{"formula": "platinum diselenide", "case": "freestanding sheet, on the lattice of PtS2", "xc": "HSE06@PBE", "computed energy band gap [eV]": 1.50}
{"formula": "Al₂CuAg", "sg": "P6̄m2", "xc": "GGA-PBE", "lattice parameter along the a axis [angstrom]": 2.889, "unit-cell parameter c [angstrom]": 8.509, "crystal density [g cm⁻³]": 6.087, "mean nearest-neighbour distance [angstrom]": 2.646}
{"formula": "ordered Sn₀.₃Si₀.₇", "sg": "R3m", "case": "-2.4% biaxial strain in the (0001) plane", "xc": "r²SCAN", "remark": "doubtful: the gap is so narrow that the bands may be crossed or inverted", "computed lowest direct bandgap [eV]": 0.624}
{"formula": "CoIr2Si6", "sg": "P-3m1", "case": "-1% uniaxial strain along [1-100]", "xc": "GGA-PBE", "lattice parameter along the a axis [angstrom]": 3.934, "unit-cell parameter c [angstrom]": 9.817, "crystal density [g cm⁻³]": 7.663, "mean nearest-neighbour distance [angstrom]": 2.383, "shortest Si nearest-neighbour distance [angstrom]": 2.292, "d_max from Si to its first coordination shell [angstrom]": 2.943}
{"formula": "TiSi3O8", "sg": "R3m", "xc": "WC", "remark": "doubtful: it includes the strain energy of another functional's geometry", "enthalpy of formation [eV per atom]": -2.80}
{"formula": "indium suboxide", "sg": "Pn3̄m", "case": "at 2 GPa", "xc": "r²SCAN", "lattice parameter along the a axis [angstrom]": 4.983, "crystal density [g cm⁻³]": 6.592, "mean nearest-neighbour distance [angstrom]": 2.158, "average of the 2 shortest interatomic distances from the In site [angstrom]": 2.158, "observed": "In2O (phase not stated) at ambient pressure: density 6.99 g/cm³"}
{"formula": "ordered PtGe₀.₅Si₀.₅", "sg": "P2₁/m", "xc": "GGA-PBE", "DOS within ~0.2 eV of EF [states/eV per atom]": 0.264}
{"formula": "Cd₃SSe₂", "sg": "R3", "case": "+1% biaxial strain in the (0001) plane", "xc": "PET-OMAD-S (machine-learned potential)", "mean atomic volume [Å3/atom]": 27.3}
{"formula": "TaTiO₄", "sg": "P4̄m2", "case": "at 12 GPa", "xc": "PET-OMat-S (machine-learned potential)", "mean atomic volume [Å3/atom]": 9.8}
{"formula": "molybdenum sulfide selenide", "sg": "P3̄m1", "xc": "r2SCAN+D3(BJ)", "mean atomic volume [Å3/atom]": 19.1}
{"formula": "AlMg₃", "sg": "Pm3̄m", "xc": "GGA-PBE", "incompressibility [GPa]": 45}
{"formula": "double perovskite BYNO", "case": "-3% uniaxial strain along [111]", "xc": "GGA-PBE", "computed energy band gap [eV]": 2.92, "observed": "unstrained Ba2YNbO6 (Fm-3m): band gap 3.8 eV (powder, diffuse reflectance)"}